Calculated properties

Formula & Symmetry & System & Functional & Result & observed \\
\hline
CoAlO$_{3}$ (10$\bar{1}$1) & R$\bar{3}$, #148 & 7.9 Å film & LDA & E$_{vac}$ − E$_{VBM}$ 5.96 eV & - \\
WMoTe$_{4}$ & P$\bar{3}$m1, #164 & Bi$_{Mo}$ defect, 25% Bi & rev-vdW-DF2 & a 3.556 Å; c 28.74 Å; mean distance between the dopant and its 6 nearest neighbours 3.171 Å; relative change in volume per atom 3.225 % & - \\
TaW & C2/m, #12 & - & r²SCAN & calculated electronic band gap 0.00 eV & - \\
Hf$_{3}$TiN$_{4}$ & I4/mmm, #139 & - & GGA-PBE & a 4.485 Å; c 8.973 Å & - \\
trigonal Te & - & - & r²SCAN & atomic volume 35.7 A^3/atom & volume 33.94 Å³/atom (diffraction) \\
HfZrGe2 & Pmmn & (100) surface, 7.9 Å film & GGA-PBE & E$_{surf}$ 1.56 J m-2 & - \\
Bi$_{2}$S$_{3}$ & R$\bar{3}$m, #166 & two-dimensional structure, 1 layer & r2SCAN+rVV10 & conduction band minimum below the vacuum level 5.25 eV & - \\
Pt4GeSi3 & Pmc21 & neutral N interstitial, 32-atom cell & LAK & average DOS within approximately ±0.4 eV of the Fermi level 0.215 states/eV per atom & - \\